DFT (LDA) predicts that KInO2 (space group P63/mmc) has a calculated band gap of 2.3 eV. DFT-HSE06 predicts that VIr2Zn (space group P4/mmm) (+2% biaxial strain parallel to (001)) has a calculated band gap of 0.0 eV. HSE12s gives GaAl3N3As (space group P3m1) (-2.4% biaxial strain in the (0001) plane) a calculated band gap of 0.0 eV. DFT-HSE06 gives Heusler ZrPd2Al (+3% biaxial strain parallel to (001)) a calculated band gap of 0.0 eV. In the lab, unstrained ZrPd2Al (Heusler, Fm-3m) shows a band gap of 0 eV (a metal, no gap). CAM-B3LYP gives ordered AlP0.5Sb0.5 (space group Pmc21) a calculated band gap of 4.1 eV. DFT-PBEsol predicts that Y2ZnIn (space group Amm2) has a calculated band gap of 0.0 eV. GW (G₀W₀@PBEsol) predicts that rock-salt ScSe (space group Fm-3m) (+1% biaxial strain parallel to (001)) has a calculated band gap of 0.0 eV. DFT-r2SCAN predicts that PbSnSSe (space group P21/m) has a calculated band gap of 0.7 eV. PBEsol+DMFT predicts that La2Fe2O3S2 (space group I4/mmm) has a calculated band gap of 2.2 eV. rev-vdW-DF2 gives Mg3Hf2ZrPd6 (space group Immm) a calculated band gap of 0.0 eV. HSE03 predicts that W3Al5 (space group Pmmm) has a calculated band gap of 0.0 eV. DFT-HSE06 predicts that MgSn5 (space group P-6m2) has a calculated band gap of 0.0 eV. DFT-r2SCAN predicts that PtCo2NiGe2 (space group Pmm2) has a calculated band gap of 0.0 eV. HISS gives Hf2TaNbSi2 (space group Immm) a calculated band gap of 0.0 eV. PBEsol+SOC predicts that cubic ReO3 (uniaxially strained by +1.5% along [111], zero transverse strain) has a calculated band gap of 0.0 eV. Experimentally, unstrained ReO3 (Pm-3m) has a band gap of 0 eV (a metal, no gap). LDA (VWN)+SOC predicts that Lu3Zr2N4 (space group P-3m1) has a calculated band gap of 0.0 eV.